Calculated properties

[PBEsol] CuGeSiP3, (010)-cut slab, thickness ≈ 8 Å, indices referred to the ordered cell, As substituted for the outermost P: theoretical band gap = 0.00 eV
[HSEsol] Y3CuGa2Al3 intermetallic [#189], (10-10) face, 12.0 Å thick film: theoretical band gap = 0.00 eV
[PBEsol] KHfO3 [C2/c], (010) surface, 11.4 Å film (remark: doubtful: the gap is so narrow that the bands may be crossed or inverted): theoretical band gap = 0.02 eV
[MS1] francium potassium hydride (FrK2H3) [#164], (11-20) face, 8.3 Å thick film: theoretical band gap = 2.78 eV
[HSE06] AgIn4 intermetallic [#87], (100) face, 10.3 Å thick film: theoretical band gap = 0.00 eV
[HSE06] zirconium iridium silicide (ZrIrSi), (100)-cut slab, roughly 13 Å in thickness, outermost Si sites occupied by Ge: theoretical band gap = 0.00 eV
[HSE06] scandium sulfide (Sc3S2) [#167]: theoretical band gap = 0.00 eV
[r2SCAN] TaIr4Al5 intermetallic [#123]: theoretical band gap = 0.00 eV
[PBEsol] Pd8SbSe2 [#12], (100) face, 20.9 Å thick film: theoretical band gap = 0.00 eV
[HSE06] Hf4CN [#109]: theoretical band gap = 0.00 eV
[OFR2] ruthenium (Ru) [#166], (0001) face, 10.7 Å thick film: theoretical band gap = 0.00 eV; vs observed: bulk Ru (hexagonal, P63/mmc): band gap = 0 eV (a metal, no gap)
[HSE06] ZrRhGa intermetallic [#189]: theoretical band gap = 0.00 eV
[HISS] Ba3Zn4Ge2 [C2/m], (110) surface, 16.5 Å film: theoretical band gap = 0.00 eV
[HSE06] barium iridium rhodium phosphide (BaIrRhP2) [#119]: theoretical band gap = 0.00 eV
[HSE06] MoFeO4Cl [#129], two-dimensional structure, 2L (remark: not the ground state): theoretical band gap = 2.85 eV
[r2SCAN] Al3Cu2CoZrHf2 [#38]: theoretical band gap = 0.00 eV
[SOGGA] YNi2Cu intermetallic [#166]: theoretical band gap = 0.00 eV
[HISS] Mn2Ni4Zn3 [C2/m], (001) surface, 14.7 Å film: theoretical band gap = 0.00 eV
[optB88-vdW] zinc diarsenide (ZnAs2) [#14], (001) face, 7.8 Å thick film: theoretical band gap = 0.62 eV; vs observed: bulk ZnAs2 (P21/c): band gap = 0.92 eV
[HSE06] tetragonal thallium monosulfide [#140], (100) face, 3.8 Å thick film: theoretical band gap = 1.91 eV; vs observed: bulk TlS (I4/mcm): band gap = 1.1 eV (single crystal)
[HSE06] InGa5N6 [C2], (100) surface, 4.9 Å film: theoretical band gap = 2.22 eV
[r2SCAN] Hf2NbGa [P4/mmm], (110) surface, 7.3 Å film: theoretical band gap = 0.00 eV
[rMS-RPBEl] scandium bismuth selenide (Sc6BiSe3) [#11], (100) face, 10.0 Å thick film: theoretical band gap = 0.00 eV
[HSE06] Sr2ZnAl3 intermetallic [#8], (010) face, 9.4 Å thick film: theoretical band gap = 0.00 eV
[TASK] barium thioaluminate (BaAl2S4), (100)-cut slab, film thickness ~8 Å, plane indexed on the ordered lattice: theoretical band gap = 5.55 eV
[r2SCAN] iron carbide (Fe5C2) [#15], (001) face, 4.9 Å thick film: theoretical band gap = 0.00 eV
[HSE06] In2CuSe3Cl [#8], (010) face, 4.1 Å thick film: theoretical band gap = 1.77 eV
[HISS] W4Rh5Zn intermetallic [#123], (110) face, 7.8 Å thick film: theoretical band gap = 0.00 eV
[r2SCAN+rVV10] tin zirconium fluoride (Sn2ZrF8) [#12], two-dimensional structure, 2L: theoretical band gap = 4.53 eV
[HSE06] AlGaS2Se [#8]: theoretical band gap = 2.94 eV
[PBEsol] hexagonal tantalum diboride, (10-11) face, 4.1 Å thick film: theoretical band gap = 0.00 eV; vs observed: bulk TaB2 (P6/mmm): band gap = 0 eV (metallic, no gap)
[rev-vdW-DF2] La5PAs4 [Immm]: theoretical band gap = 0.00 eV